Simulation summary

Formula; Symmetry; Case; Theory; Bulk modulus B0 [GPa]; observed
Ga₂InP₃; P3m1, no. 156; -; PET-OMat-S+D3(BJ) (machine-learned potential); 74; -
Zn₄TeSe₃; P4̄3m, no. 215; -; GGA-PBEsol; 61; -
elemental silver; -; -; GGA-PBE; 91; bulk modulus = 103.6 GPa (fcc, 298 K)
In₃Lu; Pm3̄m, no. 221; -; CHGNet 0.3.0 (machine-learned potential); 58; -
In₃PAsSb; Cm, no. 8; -; PBE+D4; 52; -
NbTiN₂; Pmm2, no. 25; -; MACE-MPA-0 (machine-learned potential); 331; -
CaNbO2S; P4/mmm; -; GGA-PBE; 128; -
SnInNb₆; Pm3̄, no. 200; -; MACE-MPA-0 (machine-learned potential); 122; -
yttrium orthoaluminate; P3m1, no. 156; -; PBE+D3(BJ); 95; YAlO3 (GdFeO3-type perovskite, Pnma): bulk modulus = 192 GPa (isothermal, from high-pressure compression)
La2Ag4MgCd; P4/mmm; -; PET-MAD-S 1.6 (machine-learned potential); 59; -
NiAl5; C2/m; -; PET-OMat-S (machine-learned potential); 99; -
Sc₂GaN₃; P3m1, no. 156; -; PET-MAD-S 1.6 (machine-learned potential); 127; -
ZnHgSe₂; P3m1, no. 156; -; optB88-vdW; 58; -
RbLaZr2S6; P4/mmm; -; SevenNet-l3i5 (machine-learned potential); 76; -
Cu₁₀YK; P6/mmm, no. 191; -; PET-OMAD-S (machine-learned potential); 98; -
Zn₃Sr₂BaO₆; C2, no. 5; -; MACE-MPA-0 (machine-learned potential); 82; -
Ba2ZrRuO6; P4/mmm; -; SevenNet-0 (machine-learned potential); 149; -
CsRbSnBr6; F-43m; -; PBE+D3(BJ); 13; -
zinc silicon nitride; P3m1, no. 156; -; PET-OMAD-S (machine-learned potential); 182; -
Cd₂EuPSb; P3m1, no. 156; -; MACE-MPA-0 (machine-learned potential); 46; -
Hf₂LaKO₆; Pmm2, no. 25; -; SevenNet-l3i5 (machine-learned potential); 146; -
Cd₂CaP₂; P3̄m1, no. 164; -; GGA-PBEsol; 64; -
NbTaK₂O₆; Fm3̄m, no. 225; -; GGA-PBEsol; 197; -
LiAu3; Pm-3m; on the lattice of NiAu3; SevenNet-l3i5 (machine-learned potential); 120; -
CoFe; Pm-3m; -; EAM (force field); 188; bulk modulus = 188 GPa (300 K)
ZrGeO4; Cmmm; -; SevenNet-l3i5 (machine-learned potential); 204; ZrGeO4 (I41/a): bulk modulus = 238 GPa
GaAlP2; P3m1; on the lattice of GaAlAs2; PET-OMAD-S (machine-learned potential); 48; -
Laves phase Bi₂Cs; -; on the lattice of RbBi2; PET-OMat-S (machine-learned potential); 34; -
HgKAs₃O₆; R3, no. 146; -; GGA-PBEsol; 29; -
HfGeO4; Cmmm; -; GGA-PBEsol; 228; HfGeO4 (I41/a): bulk modulus = 242 GPa (high-pressure angle-dispersive powder X-ray diffraction)
gadolinium(III) oxide; P4̄m2, no. 115; -; r²SCAN; 111; Gd2O3 (C-type cubic, Ia-3): bulk modulus = 118 GPa (Birch-Murnaghan fit with B0' = 13.9, high-pressure XRD)
AuCu3-type Bi₃La; -; -; PET-OMat-S (machine-learned potential); 52; -